compound & space group & case & theory & result & experiment \\
\hline
MgHfN2 & #166 & - & HSE06 & calculated smallest direct gap 3.46 eV & - \\
Sc3In5O12 & R-3 & temperature: 300, mass of: Sc, mass: 114.8 & Boltzmann equation in r2SCAN, with Sc's mass set to 114.8 & average lattice thermal conductivity at 300 K (BTE, r2SCAN) with the atomic mass of one element changed 11.20 W/(m K); r2SCAN Boltzmann-transport lattice thermal conductivity κl along the best-conducting direction at 300 K after mass substitution on one element 11.40 W/(m K); smallest principal component of the lattice thermal conductivity tensor at 300 K from the Boltzmann transport equation with r²SCAN and a modified mass for one element 11.10 W/(m K); lattice thermal conductivity anisotropy κ_max/κ_min at 300 K with one element's mass changed (BTE, r2SCAN) 1.03; isotopically pure average lattice thermal conductivity at 300 K (r2SCAN, BTE, one element's mass changed) 11.20 W/(m K); mean fractional linewidth ⟨Γ/ω⟩ at T = 300 K from the phonon BTE (r2SCAN, one element assigned a different mass) 1.75 % & - \\
CeHf7O16 & #1 & - & r²SCAN & highest directional κL at 300 K (r2SCAN) 6.45 W/(m K) & - \\
LiMo3O6 & P6322 & - & r²SCAN & average volume per atom 11 Å3/atom & - \\
Mn3As2 & #72 & - & r²SCAN & mass density 5.02 g/cm^3; E_coh 3.52 eV per atom & - \\
xenotime YPO4 & #141 & temperature: 300 & r²SCAN & lattice thermal conductivity along the most conductive direction at 300 K (BTE, r2SCAN) 22.46 W/(m K); κL (avg., isotopically pure, 300 K, r2SCAN-BTE) 17.23 W/(m K); four-phonon contribution to the total scattering rate of heat-carrying phonons at 300 K (BTE, r2SCAN) 5.8 %; phonon mean free path at 50% cumulative lattice thermal conductivity at 300 K (BTE, r2SCAN) 46.4 nm; r2SCAN phonon thermal conductivity in the a direction at 300 K from Boltzmann transport theory 14.57 W/(m K); κL along b at 300 K (r2SCAN, phonon BTE) 14.57 W/(m K) & thermal conductivity = 12.02 W/(m K) (polycrystal, 98% dense, 293 K, from thermal diffusivity and specific heat) \\
RbLi2I2Br & #44 & - & DD-r2SCANH with spin-orbit coupling & smallest vertical gap relative to the band gap Eg, both from DD-r2SCANH 0.00 eV & - \\
Al2Te3 & #36 & - & r²SCAN & calculated smallest direct gap 0.39 eV; calculated band gap including spin-orbit coupling 0.40 eV & Al2Te3 (hexagonal, P63mc): band gap = 2.2 eV; Al2Te3 (phase not stated): band gap = 2.5 eV \\
alpha-Bi2O3 & #14 & - & r2SCAN+rVV10 & ΔHf -1.3 eV per atom & formation enthalpy = -574 kJ/mol, or -1.19 eV/atom (monoclinic, 298 K) \\
Ti8C6N & #225 & - & r²SCAN & ΔHf -1.1 eV per atom & - \\
MoPt2-type CrNi2 & - & - & r²SCAN & B0 182 GPa & - \\
FeTi2SbO8 & C2/m & - & r2SCAN+U & calculated smallest direct gap 2.27 eV; calculated band gap including spin-orbit coupling 2.27 eV & - \\